Calculated properties

Calculations on LaY2ScO6 (space group No. 156) with MACE-MPA-0 (machine-learned potential) yield an elastic constant C11 of 160.9 GPa, an elastic constant C12 of 183.1 GPa, an elastic constant C13 of 97.63 GPa, an elastic constant C33 of 163.7 GPa and an elastic constant C44 of 60.21 GPa.
Calculations on alpha-Sn (space group Fd-3m) with CHGNet 0.3.0 (machine-learned potential) yield an elastic constant C11 of 38.17 GPa, an elastic constant C12 of 44.79 GPa and an elastic constant C44 of -9.79 GPa. As measured, it has a C11 of 69 GPa (inelastic neutron scattering), a C12 of 29 GPa (diamond) and a C44 of 36.2 GPa (semiconducting form).
Calculations on CrZrCN (space group No. 160) with SevenNet-0 (machine-learned potential) (remark: not the ground state) yield an elastic constant C11 of 260.8 GPa, an elastic constant C12 of 240.8 GPa, an elastic constant C13 of 111.7 GPa, an elastic constant C33 of 232.1 GPa and an elastic constant C44 of -9.54 GPa.
Calculations on Mo (space group No. 225) with LDA (remark: doubtful: the cell is unstable against strain in DFT) yield an elastic constant C11 of 140.7 GPa, an elastic constant C12 of 336.4 GPa and an elastic constant C44 of 9.93 GPa.
With SevenNet-l3i5 (machine-learned potential), we obtain for PdTiGe (space group No. 129) (remark: doubtful: the cell is unstable against strain in DFT) an elastic constant C11 of 107.2 GPa, an elastic constant C12 of 71.68 GPa, an elastic constant C13 of 115.4 GPa, an elastic constant C33 of 241.1 GPa and an elastic constant C44 of -3.78 GPa.
With PET-OMat-S (machine-learned potential), we obtain for PbZnTe2 (space group No. 115) (remark: doubtful: the cell is unstable against strain in DFT) an elastic constant C11 of 39.50 GPa, an elastic constant C12 of 18.09 GPa, an elastic constant C13 of 28.51 GPa, an elastic constant C33 of 53.86 GPa and an elastic constant C44 of -11.29 GPa.
With SevenNet-0 (machine-learned potential), we obtain for Sr3LaSi8 (space group No. 155) an elastic constant C11 of 73.24 GPa, an elastic constant C12 of 59.32 GPa, an elastic constant C13 of 48.48 GPa, an elastic constant C33 of 94.01 GPa and an elastic constant C44 of 2.17 GPa.
Calculations on ordered TiGe0.25Si0.75 (space group No. 146) with PET-OMat-S (machine-learned potential) yield an elastic constant C11 of 88.80 GPa, an elastic constant C12 of 186.9 GPa, an elastic constant C13 of 93.76 GPa, an elastic constant C33 of 212.2 GPa and an elastic constant C44 of 4.69 GPa.
Calculations on MgGeSi2As4 (space group No. 82) with PET-OMat-S (machine-learned potential) yield an elastic constant C11 of 86.78 GPa, an elastic constant C12 of 50.06 GPa, an elastic constant C13 of 39.71 GPa, an elastic constant C33 of 42.32 GPa and an elastic constant C44 of 15.47 GPa.
With PET-OMAD-S (machine-learned potential), we obtain for SbGaAl2N4 (space group No. 111) an elastic constant C11 of 192.2 GPa, an elastic constant C12 of 136.3 GPa, an elastic constant C13 of 139.9 GPa, an elastic constant C33 of 197.7 GPa and an elastic constant C44 of -725.5 GPa.
Calculations on LiZnC12 (space group P6/mmm) with PET-MAD-S 1.6 (machine-learned potential) yield an elastic constant C11 of 535.2 GPa, an elastic constant C12 of 108.3 GPa, an elastic constant C13 of -11.08 GPa, an elastic constant C33 of 29.66 GPa and an elastic constant C44 of -0.48 GPa.
With PET-OMAD-S (machine-learned potential), we obtain for AgPd2Sn (space group F-43m) an elastic constant C11 of 132.9 GPa, an elastic constant C12 of 147.3 GPa and an elastic constant C44 of 68.13 GPa.
Calculations on ScPtAgGa (space group No. 216) with MACE-MPA-0 (machine-learned potential) yield an elastic constant C11 of 92.38 GPa, an elastic constant C12 of 109.0 GPa and an elastic constant C44 of 20.59 GPa.
With PBE, we obtain for ordered In0.5Ga0.5BN2 (space group No. 156) (remark: doubtful: the cell is unstable against strain in DFT) an elastic constant C11 of 205.0 GPa, an elastic constant C12 of 212.2 GPa, an elastic constant C13 of 98.50 GPa, an elastic constant C33 of 588.4 GPa and an elastic constant C44 of 76.36 GPa.
With PET-OMat-S (machine-learned potential), we obtain for PbZnSeTe (space group No. 156) an elastic constant C11 of 46.08 GPa, an elastic constant C12 of 22.35 GPa, an elastic constant C13 of 23.36 GPa, an elastic constant C33 of 48.21 GPa and an elastic constant C44 of -4.39 GPa.
With PET-MAD-S 1.6 (machine-learned potential), we obtain for Na6CSe (space group No. 187) an elastic constant C11 of 10.24 GPa, an elastic constant C12 of 49.30 GPa, an elastic constant C13 of 8.50 GPa, an elastic constant C33 of 41.08 GPa and an elastic constant C44 of 1.77 GPa.
Calculations on Sc2BN3 (space group No. 164) with PBEsol (remark: doubtful: the cell is unstable against strain in DFT) yield an elastic constant C11 of 176.9 GPa, an elastic constant C12 of 407.0 GPa, an elastic constant C13 of 125.3 GPa, an elastic constant C33 of 479.5 GPa and an elastic constant C44 of -19.70 GPa.
With PET-OMat-S (machine-learned potential), we obtain for KSrAl7Ge (space group No. 99) an elastic constant C11 of 76.15 GPa, an elastic constant C12 of 30.81 GPa, an elastic constant C13 of 33.93 GPa, an elastic constant C33 of 100.1 GPa and an elastic constant C44 of -9.07 GPa.
With MACE-MPA-0 (machine-learned potential), we obtain for CsKMgSe2 (space group No. 115) an elastic constant C11 of 12.79 GPa, an elastic constant C12 of 39.10 GPa, an elastic constant C13 of 14.70 GPa, an elastic constant C33 of 39.42 GPa and an elastic constant C44 of 6.41 GPa.
Calculations on cubic PbTiO3 (space group No. 221) with PBE (remark: doubtful) yield an elastic constant C11 of 282.5 GPa, a Poisson's ratio (Hill average) of 0.276 and a longitudinal speed of sound in a polycrystal of 6.041 km/s. In experiments on it, the C11 is 234 GPa (cubic paraelectric, 783 K). In experiments on PbTiO3 (phase not stated), the Poisson's ratio is 0.2 (approximate, ceramic with PbTiO3 main phase).
Calculations on Mn2FeSb (space group No. 216) with PBEsol (remark: doubtful) yield an elastic constant C11 of 264.3 GPa, an elastic constant C12 of 156.0 GPa, an elastic constant C44 of 124.1 GPa, a Poisson's ratio (Hill average) of 0.299, a longitudinal speed of sound in a polycrystal of 5.767 km/s and a transverse speed of sound in a polycrystal of 3.086 km/s.
Calculations on CoPt (space group Pm-3m) with PBEsol (remark: doubtful: the cell is unstable against strain in DFT) yield an elastic constant C11 of 129.7 GPa, an elastic constant C12 of 299.0 GPa and an elastic constant C44 of 143.6 GPa.
With PET-MAD-S 1.6 (machine-learned potential), we obtain for RbGaCuAs2 (space group No. 115) an elastic constant C11 of 54.62 GPa, an elastic constant C12 of 17.15 GPa, an elastic constant C13 of 22.73 GPa, an elastic constant C33 of 79.30 GPa and an elastic constant C44 of -203.0 GPa.
Calculations on Na6CTe (space group No. 166) with PET-OMat-S (machine-learned potential) yield an elastic constant C11 of 26.67 GPa, an elastic constant C12 of 13.00 GPa, an elastic constant C13 of 4.36 GPa, an elastic constant C33 of 3.55 GPa and an elastic constant C44 of 3.66 GPa.
Calculations on BaSnO2F2 (space group R3m) with SevenNet-0 (machine-learned potential) yield an elastic constant C11 of 84.45 GPa, an elastic constant C12 of 138.9 GPa, an elastic constant C13 of 86.47 GPa, an elastic constant C33 of 168.7 GPa and an elastic constant C44 of 48.77 GPa.
With SevenNet-0 (machine-learned potential), we obtain for Co4SnP (space group No. 187) an elastic constant C11 of 115.5 GPa, an elastic constant C12 of 392.9 GPa, an elastic constant C13 of 119.6 GPa, an elastic constant C33 of 320.5 GPa and an elastic constant C44 of -19.15 GPa.
With GFN1-xTB (tight binding), we obtain for Ti (space group No. 229) (remark: doubtful: the cell is unstable against strain in DFT) an elastic constant C11 of 106.8 GPa, an elastic constant C12 of 150.7 GPa and an elastic constant C44 of 93.13 GPa.
With PET-OMat-S (machine-learned potential), we obtain for Cd2SbCl (space group No. 156) an elastic constant C11 of 19.33 GPa, an elastic constant C12 of 43.05 GPa, an elastic constant C13 of 22.86 GPa, an elastic constant C33 of 54.11 GPa and an elastic constant C44 of -3.22 GPa.
With optB88-vdW, we obtain for MgSnO2 (space group No. 99) an elastic constant C11 of 94.20 GPa, an elastic constant C12 of 77.15 GPa, an elastic constant C13 of 9.61 GPa, an elastic constant C33 of 14.96 GPa and an elastic constant C44 of -3.88 GPa.
Calculations on Ag2O (space group No. 225) with PBEsol yield an elastic constant C11 of 142.9 GPa, an elastic constant C12 of 86.24 GPa and an elastic constant C44 of -4.54 GPa.
With SevenNet-0 (machine-learned potential), we obtain for La4InSnPb4 (space group No. 83) (remark: doubtful: the cell is unstable against strain in DFT) an elastic constant C11 of 1.59 GPa, an elastic constant C12 of 96.91 GPa, an elastic constant C13 of 45.78 GPa, an elastic constant C33 of 71.92 GPa and an elastic constant C44 of 17.60 GPa.
With PET-OMat-S (machine-learned potential), we obtain for In3Au (space group No. 225) an elastic constant C11 of 50.30 GPa, an elastic constant C12 of 52.55 GPa and an elastic constant C44 of -12.62 GPa.